formula & space group & theory & result & observed \\
\hline
trigonal CaMg$_2$N$_2$ & P$\bar{3}$m1 & r2SCAN & a 3.530 Å; cell parameter along the c axis 6.058 Å; theoretical density 2.964 g/cm3; nearest-neighbor distance averaged over all atoms 2.212 Å & a = 3.54, c = 6.091 Å \\
orthorhombic Rh$_2$CuAl & Pmm2 & MACE-MPA-0 (machine-learned potential) & E$_f$ -0.42 eV atom⁻¹ & - \\